First-principles data

| crystal | space group | system | theory | result | measured |
|---|---|---|---|---|---|
| Nb₂Re(101̄0) | P3̄m1, trigonal | - | r2SCAN | surface energy 2.99 J/m2 | - |
| In₄GaSbAs₄ | I4̄, tetragonal | - | HSE06 | formation energy -0.32 eV/atom | - |
| TlGaSe₂ | I4/mcm, tetragonal | - | r2SCAN | volume 26.5 Å³/atom | volume = 26.01 Å³/atom (diffraction) |
| Pt3CuAu5 | P31m | - | r2SCAN | net magnetic moment 0.00 μB/atom | - |
| TlScZr₂Se₆ | P3̄1m, trigonal | - | r2SCAN | density 4.86 g/cm³; energy above competing phases 6 meV/atom; cohesive energy 4.79 eV/atom | - |
| Zr₂SnC MAX phase(101̄0) | - | - | r2SCAN | surface energy 1.58 J/m2 | - |
| AgAlSiS₄ | I4̄, tetragonal | - | HSE06 | computed least direct gap 4.17 eV; computed band gap with spin-orbit coupling 3.67 eV; density 3.19 g/cm³; energy above competing phases 27 meV/atom | - |
| La2HgO2 | I4/mmm | - | r2SCAN | net magnetic moment 0.00 μB/atom | - |
| BaSc₃₁Se₃₂ | P4/mmm, tetragonal | - | r2SCAN | formation energy -1.79 eV/atom | - |
| Ba₁₅LaAcSn₁₅O₄₈ | P1, triclinic | - | B3LYP | formation energy -2.35 eV/atom | - |
| UOCl4 | I4/m | (110) surface | r2SCAN | semilocal ionisation energy 8.38 eV; semilocal electron affinity 6.69 eV | - |
| Os₂VAl | Fm3̄m, cubic | - | r2SCAN | density 14.12 g/cm³; energy above competing phases -96 meV/atom; cohesive energy 6.70 eV/atom; states at Fermi level 0.16 per eV per atom | - |